First-principles data

[PET-OMat-S (machine-learned potential)] rock-salt VC [Fm-3m], +2.25% shear strain between [110] and [001]: lowest optical phonon at the zone centre (negative if imaginary) = 557.6 cm⁻¹
[PET-MAD-S 1.6 (machine-learned potential)] Au1 Pd1 Sc1 Sn1 [#216] (remark: without LO-TO splitting): highest zone-center phonon = 180 cm-1
[LDA+U] As1 O6 Sn1 Ta1 [#149]: lowest optical phonon at the zone centre (negative if imaginary) = -70.95 cm⁻¹
[HSE06] Ga1 Ta1 [#65]: theoretical band gap = 0.00 eV
[r2SCAN] B1 Cl1 N2 Sr2 [#166]: volume = 20.8 Å³/atom [experiment: B1 Cl1 N2 Sr2 (Pnma): volume 19.73 Å³/atom (diffraction)]
[SCAN] Ag5 Pt1 [#187]: formation energy = -0.01 eV/atom
[LDA] C1 Hf4 N3 [#139]: density of states within about 0.2 eV of the Fermi level = 0.258 states/eV per atom
[PBEsol] Hf1 N3 Nb1 Zr1 [#156], -2.25% biaxial strain in (0001), no Poisson relaxation: theoretical band gap = 0.00 eV
[PBEsol0] MgCd3STe3 [Amm2]: theoretical band gap = 2.03 eV
[PBEsol+DMFT] Ge1 Ir2 Ni2 Si1 [#99]: largest lasting moment of a d shell in the paramagnet = 0.100 μB, largest instantaneous moment of a d shell = 0.989 μB, mass enhancement of the quasiparticles = 1.165
[DSH] Ba1 O6 P2 [#162]: theoretical smallest direct gap = 8.988 eV
[LDA] Cl6 Hg1 Pt1 [#12], [001] axis strained uniaxially by +3%: volume = 23.1 Å³/atom
[r2SCAN] As1 Cd4 P2 Rb1 [#166] (remark: without LO-TO splitting): highest zone-center phonon = 271 cm-1
[rev-vdW-DF2] Ca2 Cu1 Si1 [#38]: volume = 24.0 Å³/atom
[vdW-DF-C09] S3 Te1 Zr2 [#156]: formation energy = -1.66 eV/atom
[r2SCAN] Cd1 Cs1 Na1 Te2 [#119]: volume = 36.8 Å³/atom
[MACE-MPA-0 (machine-learned potential)] Ba1 Ca1 Ge6 Ir2 [#38] (remark: without LO-TO splitting): highest zone-center phonon = 233 cm-1
[rVV10] Li1 S5 Se3 [#1]: formation energy = -0.20 eV/atom
[PBEsol] GaCuO2 [C2/m] (remark: doubtful: it relaxed to a cell whose proportions differ from the given one's by over 8%): bulk modulus = 167 GPa [experiment: GaCuO2 (delafossite, R-3m): bulk modulus 202 GPa (powder)]
[r²SCAN+D3(BJ)] Hf2 S6 Zr1 [#8] (remark: doubtful: it includes the strain energy of another functional's geometry): formation energy = -1.83 eV/atom
[r2SCAN] Cd2 Hg1 Mg1 S4 [#6], uniaxially strained by +2.4% along [001], zero transverse strain: mean distance to the nearest neighbour = 2.520 Å, shortest distance from Mg to its first shell of neighbours = 2.469 Å, longest distance from Mg to its first shell of neighbours = 2.489 Å
[LDA] In1 Zr2 [#194]: theoretical band gap = 0.00 eV
[HSE06] SrYGa4 [F-43m]: density of states within about 0.4 eV of the Fermi level = 0.397 states/eV per atom, highest zone-centre vibration of the computed cell = 213.7 cm⁻¹
[SevenNet-0 (machine-learned potential)] Ba1 In1 O1 Sr2 [#123] (remark: without LO-TO splitting): highest zone-center phonon = 247 cm-1